Simulation summary

- WGe2 (I4/mmm, No. 139), at 4.5 gigapascals: DFT-PBEsol unit cell dimension a 3.282 angstrom, unit-cell edge length c 8.135 angstrom, density ρ 12.48 g/cm³, mean nearest-neighbour (NN) spacing 2.662 angstrom, shortest bond length from Ge to its first coordination sphere 2.657 angstrom, maximum first-shell bond length around germanium 2.739 angstrom [measured: WGe2 (MoSi2 type, I4/mmm) at ambient pressure: density 12.1 g/cm³ (X-ray density, Ge-rich limit of homogeneity range, X-ray powder diffraction); WGe2 (β, C11b MoSi2-type, I4/mmm): a = 3.32, c = 8.192 Å (high-pressure synthesised phase)]
- SnGeSb2Te5 (Cm): DFT-r2SCAN unit cell dimension a 13.87 angstrom, b-axis lattice constant 6.177 angstrom, unit-cell edge length c 9.803 angstrom, density ρ 5.991 g/cm³, mean nearest-neighbour (NN) spacing 2.870 angstrom, ∠(a, c) of the conventional cell 134.9 deg [measured: SnGeSb2Te5 (trigonal, P-3m1): density 6.46 g/cm³ (X-ray density)]
- Sb2Te3 (R-3m, No. 166), -0.5% equibiaxial strain in (0001): PBE+D3(BJ) unit cell dimension a 4.251 angstrom, unit-cell edge length c 30.02 angstrom, density ρ 6.641 g/cm³, mean nearest-neighbour (NN) spacing 3.029 angstrom, shortest bond length from Sb to its first coordination sphere 3.000 angstrom, maximum first-shell bond length around antimony 3.145 angstrom [measured: unstrained Sb2Te3 (R-3m): density 6.44 g/cm³ (298 K); unstrained Sb2Te3 (tetradymite-type, R-3m): a = 4.271, c = 30.476 Å]
- D022 Pd3Nb: DFT-r2SCAN unit cell dimension a 3.905 angstrom, unit-cell edge length c 8.028 angstrom, density ρ 11.18 g/cm³, mean nearest-neighbour (NN) spacing 2.761 angstrom, shortest bond length from Pd to its first coordination sphere 2.761 angstrom, maximum first-shell bond length around palladium 2.800 angstrom [measured: a = 3.895, c = 7.913 Å (diffraction)]
- AlFeO2Cl2, two-dimensional structure: DFT-PBEsol (remark: not the ground state) unit cell dimension a 3.180 angstrom, b-axis lattice constant 3.694 angstrom, mean nearest-neighbour (NN) spacing 2.042 angstrom, height difference Δz between the highest and lowest atoms 5.109 angstrom
- TaNb3O8 (C222, No. 21), at 16 gigapascals: DFT-r2SCAN unit cell dimension a 5.596 angstrom, b-axis lattice constant 8.440 angstrom, unit-cell edge length c 5.605 angstrom, density ρ 7.372 g/cm³, mean nearest-neighbour (NN) spacing 1.966 angstrom, shortest bond length from O to its first coordination sphere 1.936 angstrom
- Co2CuO4 (R3m, No. 160), uniaxial strain ε = +3% along [0001]: DFT-PBEsol unit cell dimension a 5.589 angstrom, unit-cell edge length c 14.53 angstrom, density ρ 6.218 g/cm³, mean nearest-neighbour (NN) spacing 1.892 angstrom, shortest bond length from Cu to its first coordination sphere 1.934 angstrom, maximum first-shell bond length around copper 2.018 angstrom
- Cd4CaBaSb4 (P2/m, No. 10): DFT-PBE unit cell dimension a 7.916 angstrom, b-axis lattice constant 4.807 angstrom, unit-cell edge length c 8.271 angstrom, density ρ 5.879 g/cm³, mean nearest-neighbour (NN) spacing 3.000 angstrom, ∠(a, c) of the conventional cell 90.24 deg
- OsHfSi (P-62m, No. 189): DFT-r2SCAN unit cell dimension a 6.602 angstrom, unit-cell edge length c 3.717 angstrom, density ρ 14.09 g/cm³, mean nearest-neighbour (NN) spacing 2.568 angstrom
- Cd4Ag5Mg (P4/mmm, No. 123), -3% equibiaxial strain in (110): DFT-r2SCAN unit cell dimension a 3.380 angstrom, unit-cell edge length c 15.67 angstrom, density ρ 9.416 g/cm³, mean nearest-neighbour (NN) spacing 2.798 angstrom, shortest bond length from Cd to its first coordination sphere 2.808 angstrom, maximum first-shell bond length around cadmium 3.380 angstrom
- TiWO5 (I4mm), at 20 GPa: DFT-PBEsol unit cell dimension a 5.129 angstrom, unit-cell edge length c 7.542 angstrom, density ρ 5.218 g/cm³, mean nearest-neighbour (NN) spacing 1.792 angstrom, average of the 5 shortest interatomic distances from the Ti site 1.823 angstrom
- InSc2 (P63/mmc, No. 194), +1% equibiaxial strain in (11-20): DFT-PBEsol unit cell dimension a 5.020 angstrom, unit-cell edge length c 6.263 angstrom, density ρ 5.017 g/cm³, mean nearest-neighbour (NN) spacing 2.965 angstrom, shortest bond length from Sc to its first coordination sphere 2.881 angstrom, maximum first-shell bond length around scandium 3.320 angstrom [measured: unstrained InSc2 (P63/mmc): a = 5.05, c = 6.3 Å (powder)]
- AlV2Ti2N3 (P63mc, No. 186), at 12 gigapascals: DFT-PBE unit cell dimension a 2.911 angstrom, unit-cell edge length c 22.53 angstrom, density ρ 5.356 g/cm³, mean nearest-neighbour (NN) spacing 2.103 angstrom, shortest bond length from Ti to its first coordination sphere 2.002 angstrom, maximum first-shell bond length around titanium 2.099 angstrom
- Fe3Co4Ni2Si3 (P-3m1), -1% biaxial strain in the (0001) plane: DFT-PBE unit cell dimension a 3.933 angstrom, unit-cell edge length c 9.883 angstrom, density ρ 7.586 g/cm³, mean nearest-neighbour (NN) spacing 2.397 angstrom, shortest bond length from Si to its first coordination sphere 2.384 angstrom, maximum first-shell bond length around silicon 2.827 angstrom
- Mn5VHo2B2 (P4/mbm, No. 127): DFT-PBE unit cell dimension a 9.241 angstrom, unit-cell edge length c 3.104 angstrom
- TiSiO4 (Cmmm), at 5 GPa: DFT-PBEsol unit cell dimension a 6.195 angstrom, b-axis lattice constant 6.246 angstrom, unit-cell edge length c 2.774 angstrom, density ρ 4.330 g/cm³, mean nearest-neighbour (NN) spacing 1.814 angstrom
- Ti2HfN3 (P-3m1, No. 164), uniaxial strain ε = -1.5% along [0001]: DFT-PBEsol unit cell dimension a 3.072 angstrom, unit-cell edge length c 7.311 angstrom, density ρ 8.787 g/cm³, mean nearest-neighbour (NN) spacing 2.139 angstrom, shortest bond length from N to its first coordination sphere 2.112 angstrom, maximum first-shell bond length around nitrogen 2.193 angstrom
- Zn3Cd2SeTe4 (R3m, No. 160): DFT-PBEsol unit cell dimension a 4.350 angstrom, unit-cell edge length c 53.49 angstrom, density ρ 5.743 g/cm³, mean nearest-neighbour (NN) spacing 2.631 angstrom, shortest bond length from Zn to its first coordination sphere 2.622 angstrom, maximum first-shell bond length around zinc 2.649 angstrom
- Co3Au3Sn2 (R3m): DFT (LDA) unit cell dimension a 4.095 angstrom, unit-cell edge length c 26.86 angstrom, density ρ 12.84 g/cm³, mean nearest-neighbour (NN) spacing 2.547 angstrom, shortest bond length from Sn to its first coordination sphere 2.568 angstrom, maximum first-shell bond length around tin 3.023 angstrom
- Mo2WTaSe8 (Pmm2, No. 25): PBE+D3(BJ) unit cell dimension a 3.318 angstrom, b-axis lattice constant 12.62 angstrom, unit-cell edge length c 5.754 angstrom, density ρ 8.189 g/cm³, mean nearest-neighbour (NN) spacing 2.541 angstrom, shortest bond length from W to its first coordination sphere 2.536 angstrom
- GaTa2Sc2As (F222, No. 22), +1.6% equibiaxial strain in (010): DFT-PBE unit cell dimension a 5.366 angstrom, b-axis lattice constant 8.815 angstrom, unit-cell edge length c 9.463 angstrom, density ρ 8.851 g/cm³, mean nearest-neighbour (NN) spacing 2.755 angstrom, shortest bond length from As to its first coordination sphere 2.683 angstrom
- AlAuCu2 (Fm-3m, No. 225), at 2.5 gigapascals: DFT-PBEsol unit cell dimension a 5.978 angstrom, density ρ 10.91 g/cm³, mean nearest-neighbour (NN) spacing 2.588 angstrom, shortest bond length from Cu to its first coordination sphere 2.588 angstrom, maximum first-shell bond length around copper 2.588 angstrom, relative change in volume ΔV/V0 -1.539 %
- RuPdNi2Si4 (Pm), +0.75% uniaxial strain along [010]: DFT-PBEsol unit cell dimension a 5.503 angstrom, b-axis lattice constant 3.096 angstrom, unit-cell edge length c 6.071 angstrom, density ρ 7.018 g/cm³, mean nearest-neighbour (NN) spacing 2.333 angstrom, shortest bond length from Ni to its first coordination sphere 2.320 angstrom
- AlRbO2 (Fd-3m, No. 227), -0.8% equibiaxial strain in (111): DFT-PBEsol unit cell dimension a 8.043 angstrom, density ρ 3.688 g/cm³, mean nearest-neighbour (NN) spacing 2.136 angstrom, shortest bond length from Al to its first coordination sphere 1.739 angstrom, maximum first-shell bond length around aluminum 1.749 angstrom, (111) out-of-plane strain 0.408 % [measured: unstrained AlRbO2 (Fd-3m): a = 7.91 Å (diffraction)]